DFT results

| formula | space group | system | functional | result | measured |
|---|---|---|---|---|---|
| FeCo2Ni2 intermetallic | R3m | biaxial ε∥ = -1.5%, (0001) plane | DFT-PBEsol | strain normal to the (0001) plane 0.712 % | - |
| Cu2MnSiSSe3 | Cm | in the unit cell of Cu2CdSiSSe3 | DFT-PBEsol | bulk modulus 60 GPa | - |
| PtPdAgIn intermetallic | Pmmm | - | DFT (r2SCAN) | energy of formation -0.4 eV per atom | - |
| C13H11Br2N2Sb | Cm | - | DFT-PBEsol | volume 13 Å³ per atom | volume = 12.23 Å³/atom (120 K, diffraction) |